When TeS2 (space group C2) is calculated with r2SCAN, the formation energy per atom is 0.1 eV per atom.
When NaYO2 (space group P6_3/mmc) is calculated with r2SCAN, the cell volume per atom is 14 Å³/atom. In experiments on NaYO2 (C2/c), the volume is 13.62 Å³/atom (diffraction).
We ran AMSET (r2SCAN's bands fitted to HSE06's, with spin-orbit coupling) on zinc-blende ZnS (temperature: 300, bands: hse06, carriers: holes, doping: 19) and found that its POP share of the total hole scattering rate at 300 K (pure crystal) is 82 %, its hole POP scattering rate at 300 K (undoped crystal) is 64.9 per ps and its thermoelectric power from AMSET for 10¹⁹ holes/cm³ at 300 K is 358 μV/K.
We ran r2SCAN with independent particles and HSE06's gap, where absorption reaches 1 per μm on SnWO4 (space group P2_1/c) (remark: by direct transitions alone, 0.06 eV above the indirect gap) and found that its absorption onset (α = 1 μm⁻¹) is 3.20 eV.